DFT results

r²SCAN+D3(BJ) gives Ti2CS2 (space group I4/mmm) an average volume per atom of 17.5 Å³/atom.
LDA predicts that Cd2Zn2S3Se (space group P3m1) has an electron effective mass of 0.11 m_0.
PBE gives a sheet of W2S3Se a length of lattice vector a of 3.218 angstrom, a lattice parameter b of 5.569 angstrom, a mean nearest-neighbour distance of 2.438 angstrom, a z_max − z_min of the atomic positions of 3.302 angstrom, a shortest W–neighbor distance in the first coordination shell of 2.412 angstrom and a largest W–ligand distance in the first coordination shell of 2.547 angstrom.
PBE gives MgZn2O3 (space group P6_3mc) a heat of formation of -1.85 eV atom⁻¹.
PET-MAD-S 1.6 (machine-learned potential) gives ZrTi2VC4 (space group Pmmm) a heat of formation of -0.88 eV atom⁻¹.
PBE+D3(BJ) predicts that NaLiClBr (space group R3m) has a calculated lowest direct bandgap of 4.486 eV.
HSE06@PBE gives Ga4AlP5 (space group Cm) a calculated band-gap energy of 2.30 eV.
As measured, CeS (Fm-3m) has a bulk modulus of 82 GPa (powder, isothermal, static compression). PBE predicts that NaCl-type cerium monosulfide has a bulk modulus of 86 GPa.
ADP (force field) gives ZrNb7 (space group P2/m) an average volume per atom of 18.3 Å³/atom.
SevenNet-l3i5+D3(BJ) (machine-learned potential) gives CuNbO3 (space group R-3c) (-2% biaxial strain in the (0001) plane) a strain energy Es of 8.306 meV/atom and an average in-plane stress (tensile positive) of -6.003 GPa.
PBE+D3(BJ) gives Ca2NH (space group P-3m1) a heat of formation of -0.84 eV atom⁻¹.
In the lab, unstrained SiO2 (P6222) shows a volume of 13.23 Å³/atom (diffraction). PBE+D3 gives SiO2 (space group P6222) (-0.5% uniaxial strain along [0001]) an average volume per atom of 13.8 Å³/atom.
r2SCAN predicts that YNbO4 (yttrium orthoniobate) (space group P2_1) (-3% (001) biaxial strain) (remark: doubtful) has an electron effective mass of 1.76 m_0.
PBEsol predicts that ScAuGa (space group P6_3mc) (remark: doubtful: it includes the strain energy of another functional's geometry) has a heat of formation of -0.78 eV atom⁻¹.
When CdS (P63mc) is measured, the volume is 25.12 Å³/atom (diffraction). Stillinger-Weber (force field) gives wurtzite cadmium monosulfide (space group P6_3mc) an average volume per atom of 24.8 Å³/atom.
PBE predicts that Fe2Co3Ag3 (space group P4mm) has a length of lattice vector a of 3.905 angstrom, a unit-cell parameter c of 7.296 angstrom, a theoretical density of 9.137 g/cc and a mean nearest-neighbour distance of 2.539 angstrom.
SevenNet-l3i5 (machine-learned potential) gives Cd4CCl4 (space group I4/mmm) a heat of formation of -0.34 eV atom⁻¹.
PBE+D3(BJ) predicts that WMoS3Se (space group P3m1) (-1% biaxial strain in the (0001) plane) has an average volume per atom of 17.6 Å³/atom.
revPBE+D3(BJ) gives SrHgPBr (space group Pmm2) (uniaxially strained by +2% along [010], zero transverse strain) a strain energy Es of 1.855 meV/atom and a uniaxial stress (+ tensile, − compressive) of 1.041 GPa.
AM05 gives orthorhombic NiGe (space group Pnma) (remark: doubtful: it includes the strain energy of another functional's geometry) a heat of formation of -0.36 eV atom⁻¹.
GFN1-xTB (tight binding) predicts that Ga3AlP4 (space group P-4m2) has a single-crystal elastic constant C44 of 43.16 GPa, a Hill-averaged Poisson ratio of 0.288, a Vickers hardness (empirical model) of 5.192 GPa, a longitudinal sound velocity vl (polycrystalline) of 5.861 km/s, a speed of sound (shear waves, polycrystal) of 3.198 km/s and a ΘD (elastic) of 377.7 K.
PBE gives CaBe2CS (space group P3m1) a lowest zone-center optical phonon frequency (negative if imaginary) of 174.6 cm-1 and a direction-averaged optical dielectric constant of 7.292.
PBEsol gives Co7Cu (space group C2/m) (uniaxial strain ε = +1% along [001]) a N(E) within ~0.2 eV of EF of 1.078 states/eV per atom, a spin polarisation near the Fermi level of -71.76 %, a highest spin magnetic moment among all atomic sites of 1.672 Bohr magnetons, a strain energy Es of 0.475 meV/atom and a uniaxial stress (+ tensile, − compressive) of 1.752 GPa.
PBE gives ZrSiC2 (space group P6_3mc) a reciprocal of the direction-averaged inverse hole effective mass of 0.703 m_0.
PBEsol predicts that alpha-elemental tin (space group Fd-3m) (pressure: 2 GPa) has a N(E) within ~0.2 eV of EF of 0.054 states/eV per atom.
SevenNet-0 (machine-learned potential) predicts that BaAg2Se2 (space group I4/mmm) (+1% (001) biaxial strain) (remark: without LO-TO splitting) has a maximum zone-center phonon frequency (no LO-TO splitting) of 141 cm-1.
As measured, unstrained Mg3Sb2 (hexagonal, P-3m1) has a band gap of 0.82 eV. GW (G0W0 from PBE) gives Mg3Sb2 (space group P-3m1) (+1% biaxial strain in the (11-20) plane) a calculated band-gap energy of 0.54 eV.
vdW-DF-cx predicts that NbReSe2Te2 (space group P3m1) has a N(E) within ~0.2 eV of EF of 0.804 states/eV per atom.
PBEsol gives GaAlP2 (space group Pmn21) (+3% biaxial strain in the (001) plane) an average volume per atom of 20.9 Å³/atom.
Measurements on Be2Ta (Fd-3m) at ambient pressure find a density of 9.79 g/cm³ (powder, pycnometry). Measurements on Be2Ta (MgCu2 type, Fd-3m) at ambient pressure find a = 6.51 Å. r2SCAN predicts that cubic Laves phase Be2Ta (pressure: 12 GPa) has a length of lattice vector a of 6.375 angstrom, a theoretical density of 10.20 g/cc, a mean nearest-neighbour distance of 2.383 angstrom, a shortest Be–neighbor distance in the first coordination shell of 2.254 angstrom, a largest Be–ligand distance in the first coordination shell of 2.254 angstrom and a ΔV/V of -6.023 %.
SevenNet-l3i5 (machine-learned potential) gives cubic SrNbO3 (under biaxial strain of -2.25% in the (110) plane, other dimensions fixed) a strain energy Es of 17.56 meV/atom and an average in-plane stress (tensile positive) of -9.668 GPa.
r²SCAN+rVV10 predicts that CuSe (cupric selenide) (space group P4/nmm) has a calculated band-gap energy of 0.00 eV.